Computed values

| crystal | symmetry | system | method | volume [Å³/atom] | experiment |
|---|---|---|---|---|---|
| Rb2Ag2ThO4 | C2/m | - | DFT-HSE06 | 19.9 | - |
| Y3Lu3WO12 | R3 | - | BEEF-vdW | 13.6 | - |
| orthorhombic WMoGeSi3 | Amm2, orthorhombic | - | DFT-PBEsol | 13.7 | - |
| trigonal Ti6N | P-31m, trigonal | - | GFN1-xTB (tight binding) | 15.6 | - |
| orthorhombic barium zincate (BaZnO2) | Cmcm, orthorhombic | under an applied pressure of 15 GPa | DFT-r2SCAN | 13.8 | BaZnO2 (P3121) at ambient pressure: volume = 16.84 Å³/atom (diffraction) |
| orthorhombic La3SbAs2 | Immm, orthorhombic | - | DFT-PBEsol | 30.2 | - |
| cubic Cs2KRhH6 | Fm-3m, cubic | - | vdW-DF2 | 18.3 | - |
| orthorhombic In4AlAs3Sb2 | Imm2, orthorhombic | - | HISS | 29.2 | - |